DFT results

r²SCAN predicts that NaK3CsH5 (space group Cm, #8) has an average distance between K and its 6 nearest neighbours of 2.832 Å and an average distance between Na and its 6 nearest neighbours of 2.726 Å.
PBEsol predicts that CsOsF6 (space group R-3m) (remark: without LO-TO splitting) has a highest phonon wavenumber at q = 0 (without LO–TO splitting) of 664 cm⁻¹.
r²SCAN gives Al3Ga2As5 (space group I-4m2, #119) a lowest Γ-point phonon frequency excluding acoustic modes (imaginary reported as negative) of 65.31 cm⁻¹, an isotropic average of the lattice thermal conductivity tensor at room temperature of 38.44 W m-1 K-1, a κL (⊥ c, 300 K) of 44.72 W m-1 K-1 and an isotropic average of the lattice thermal conductivity tensor at room temperature in the absence of isotopic disorder of 39.01 W m-1 K-1.
PET-OMat-S (machine-learned potential) predicts that Cu4AgLa (space group F-43m, #216) (remark: without LO-TO splitting) has a highest phonon wavenumber at q = 0 (without LO–TO splitting) of 231 cm⁻¹.
PBEsol predicts that defect stannite Ga2ZnSe4 has a ΔEf of -0.6 eV/atom.
HSE06 predicts that MgBaSbH (space group P3m1, #156) has a theoretical Eg (direct) of 2.715 eV.
optB86b-vdW predicts that Zn2MgCaSr2N4 (space group Amm2, #38) has a cell volume per atom of 17 Å^3/atom.
r²SCAN gives WScCa2O6 (space group C2/m, #12) a cell volume per atom of 12 Å^3/atom.
rVV10 predicts that PbO (space group Pnma, #62) ((100) biaxial strain, ε = -1%) (remark: without LO-TO splitting) has a highest phonon wavenumber at q = 0 (without LO–TO splitting) of 470 cm⁻¹.
PBEsol predicts that Al5In2P3As4 (space group R3m, #160) has a cell volume per atom of 23 Å^3/atom.
HSE06 gives Ru4Mo3Nb (space group P-6m2, #187) a theoretical band gap of 0.0 eV.
optB86b-vdW predicts that ZnRb2GeS4 (space group I-42m, #121) has a cell volume per atom of 25 Å^3/atom.
r²SCAN gives Cs2SrMg2S4 (space group C2/m) (-0.8% biaxial strain in the (001) plane) a strain energy of 0.779 meV per atom and a mean in-plane stress (negative in compression) of -0.529 GPa.
HSE06 gives AlN (space group R3m) (+1.6% uniaxial strain along [0001]) a theoretical Eg (direct) of 5.517 eV. Experimentally, AlN (F-43m) has a smallest direct gap of 5.93 eV (film, spectroscopic ellipsometry).
evGW@r2SCAN gives K3GeSe3 (space group C2/m, #12) ((010) biaxial strain, ε = -2.4%) a theoretical band gap of 4.2 eV.
r2SCAN+rVV10 predicts that BN (space group P-6m2, #187) (uniaxially strained by +1% along [0001]) has an a of 2.500 Å, a theoretical density of 2.317 g/cm3, an average distance from each atom to its closest neighbor of 1.444 Å, a shortest B–X distance (X in the first shell) of 1.444 Å, a longest center-to-vertex distance in the B coordination polyhedron of 1.444 Å and an average strain perpendicular to the loading direction of 0.001 %. Measurements on unstrained BN (phase not stated) find a density of 2.27 g/cm³ (theoretical density). Measurements on unstrained BN (α, hexagonal, P-6m2) find a = 2.504, c = 6.661 Å.
B1WC gives body-centered tetragonal ZnO (uniaxially strained by +0.8% along [001]) a theoretical Eg (direct) of 2.209 eV. Experiment gives unstrained ZnO (hexagonal, P63mc) a band gap of 3.35 eV.
LDA predicts that Ti3NbC4 (space group Cmmm, #65) has a theoretical band gap of 0.0 eV.
mBEEF predicts that HgPb3SeTe3 (space group Amm2, #38) has a cell volume per atom of 34 Å^3/atom.
HSE06 predicts that AlRuCl6 (space group R-3m, #166) (uniaxially strained by +1% along [0001]) (remark: not the ground state) has a magnetization M of 0.0 Bohr magnetons per atom.
mBEEF gives SnCaK4Se2Te2 (space group Pm, #6) a ΔEf of -1.1 eV/atom.
PBEsol predicts that cubic spinel V2CdO4 (remark: not the ground state) has a ΔEf of -1.9 eV/atom.
evGW0@PBEsol predicts that AlAsO4 (space group F-43m) has a theoretical Eg (direct) of 8.550 eV.
LDA predicts that AlTi4GeN2 (space group P-6m2, #187) has a ΔEf of -1.4 eV/atom.